Calculated properties

When InGaN$_{2}$ [P3m1] is calculated with r²SCAN, the lowest Γ-point phonon frequency excluding acoustic modes (imaginary reported as negative) is 109.5 cm⁻¹.
When ZrSSe [R3m] is calculated with PBE+D3(BJ), the lowest Γ-point phonon frequency excluding acoustic modes (imaginary reported as negative) is 99.42 cm⁻¹.
We ran MACE-MPA-0+D3(BJ) (machine-learned potential) on trigonal Te [P3121] (+2.4% uniaxial strain along [1-100], other dimensions held) (remark: doubtful: it relaxed to a cell whose proportions differ from the given one's by over 8%) and found that its lowest Γ-point phonon frequency excluding acoustic modes (imaginary reported as negative) is 57.07 cm⁻¹.
When WMoN$_{2}$ [R3] is calculated with GGA-PBEsol, the lowest Γ-point phonon frequency excluding acoustic modes (imaginary reported as negative) is 129.3 cm⁻¹.
Experiment gives unstrained GaN (hexagonal, P63mc) an electronic permittivity of 5.35 (298 K). Experiment gives unstrained GaN (wurtzite, P63mc) a refractive index of 2.3 (300 K). When GaN (under biaxial strain of -0.75% in the (0001) plane) is calculated with GGA-PBEsol, the lowest Γ-point phonon frequency excluding acoustic modes (imaginary reported as negative) is 136.1 cm⁻¹, the orientationally averaged electronic relative permittivity ε$_{r}$,∞ is 5.787 and the static refractive index n(0) averaged over directions is 2.406.
We ran GGA-PBEsol on KTi2CP [P4mm] (-2.25% biaxial strain in the (110) plane, other dimensions held) and found that its lowest Γ-point phonon frequency excluding acoustic modes (imaginary reported as negative) is 91.52 cm⁻¹.
When RbAgI$_{2}$ [P$\bar{3}$m1] (P = 3 GPa) is calculated with r²SCAN, the lowest Γ-point phonon frequency excluding acoustic modes (imaginary reported as negative) is 61.74 cm⁻¹.
We ran MACE-MPA-0+D3(BJ) (machine-learned potential) on Sc2YAlO6 [R3] and found that its lowest Γ-point phonon frequency excluding acoustic modes (imaginary reported as negative) is 172.1 cm⁻¹.
When InGaSeTe [P4mm] is calculated with MACE-MPA-0 (machine-learned potential), the lowest Γ-point phonon frequency excluding acoustic modes (imaginary reported as negative) is -28.62 cm⁻¹.
When InGaAl2Sb4 [P-4m2] is calculated with DFT-LDA, the lowest Γ-point phonon frequency excluding acoustic modes (imaginary reported as negative) is 41.22 cm⁻¹.
We ran GGA-PBEsol on MgZnO$_{2}$ [P4/mmm] (under biaxial strain of -3% in the (001) plane) and found that its lowest Γ-point phonon frequency excluding acoustic modes (imaginary reported as negative) is 171.5 cm⁻¹, its orientationally averaged electronic relative permittivity ε$_{r}$,∞ is 4.174, its static refractive index n(0) averaged over directions is 2.043 and its double refraction (n$_{e}$ − n$_{o}$) is 0.032.
We ran GGA-PBEsol on Sr$_{3}$HfTi$_{2}$O$_{9}$ [P$\bar{3}$m1] (under biaxial strain of +1.5% in the (0001) plane) and found that its lowest Γ-point phonon frequency excluding acoustic modes (imaginary reported as negative) is -39.64 cm⁻¹, its orientationally averaged electronic relative permittivity ε$_{r}$,∞ is 5.606, its static refractive index n(0) averaged over directions is 2.368 and its double refraction (n$_{e}$ − n$_{o}$) is -0.028.
In experiments on unstrained GeO2 (P42/mnm), the electronic permittivity is 4.4 (along c). In experiments on unstrained GeO2 (tetragonal, rutile, P42/mnm), the refractive index is 2.05. We ran GGA-PBEsol on rutile GeO$_{2}$ [P4$_{2}$/mnm] (under uniaxial strain of +2% in the [100] direction) and found that its lowest Γ-point phonon frequency excluding acoustic modes (imaginary reported as negative) is 158.7 cm⁻¹, its orientationally averaged electronic relative permittivity ε$_{r}$,∞ is 4.436 and its static refractive index n(0) averaged over directions is 2.106.
When HfTa3C2O2 [P3m1] is calculated with MACE-MPA-0 (machine-learned potential), the lowest Γ-point phonon frequency excluding acoustic modes (imaginary reported as negative) is 42.01 cm⁻¹.
We ran DFT-LDA on AgBiAsI [R3m] (constrained to the AgBiPI lattice) and found that its lowest Γ-point phonon frequency excluding acoustic modes (imaginary reported as negative) is 66.39 cm⁻¹.
We ran PET-MAD-S 1.6 (machine-learned potential) on LiAg$_{2}$Sb [Fm$\bar{3}$m] and found that its lowest Γ-point phonon frequency excluding acoustic modes (imaginary reported as negative) is 74.23 cm⁻¹.
When Hf$_{2}$Ag [I4/mmm] is calculated with r²SCAN, the lowest Γ-point phonon frequency excluding acoustic modes (imaginary reported as negative) is 106.5 cm⁻¹.
When SiGe$_{3}$ [P$\bar{6}$m2] (uniaxial [1$\bar{1}$00] strain of +2%, laterally clamped) is calculated with GFN1-xTB (tight binding), the lowest Γ-point phonon frequency excluding acoustic modes (imaginary reported as negative) is 45.03 cm⁻¹.
We ran PET-OMat-S (machine-learned potential) on HfTi3CN3 [Amm2] and found that its lowest Γ-point phonon frequency excluding acoustic modes (imaginary reported as negative) is 152.9 cm⁻¹.
When Ca$_{2}$NH [P$\bar{3}$m1] (applied [11$\bar{2}$0]–[1$\bar{1}$00] shear of +3%) is calculated with PW91, the lowest Γ-point phonon frequency excluding acoustic modes (imaginary reported as negative) is 177.0 cm⁻¹.
We ran GGA-PBEsol on Al6P5As [P3m1] (+1% biaxial strain in the (0001) plane) and found that its lowest Γ-point phonon frequency excluding acoustic modes (imaginary reported as negative) is 55.60 cm⁻¹ and its orientationally averaged electronic relative permittivity ε$_{r}$,∞ is 8.554.
We ran MACE-MPA-0 (machine-learned potential) on CoIr3Ni2Si3 [P3m1] and found that its lowest Γ-point phonon frequency excluding acoustic modes (imaginary reported as negative) is 27.38 cm⁻¹.
We ran GGA-PBEsol on rhombohedral GeSe (under biaxial strain of +1% in the (0001) plane) and found that its lowest Γ-point phonon frequency excluding acoustic modes (imaginary reported as negative) is 41.68 cm⁻¹.
When B$_{5}$P$_{3}$As$_{2}$ [R3m] (under uniaxial strain of +3% in the [0001] direction) is calculated with GGA-PBEsol, the lowest Γ-point phonon frequency excluding acoustic modes (imaginary reported as negative) is 104.5 cm⁻¹, the orientationally averaged electronic relative permittivity ε$_{r}$,∞ is 9.665, the static refractive index n(0) averaged over directions is 3.109 and the double refraction (n$_{e}$ − n$_{o}$) is 0.099.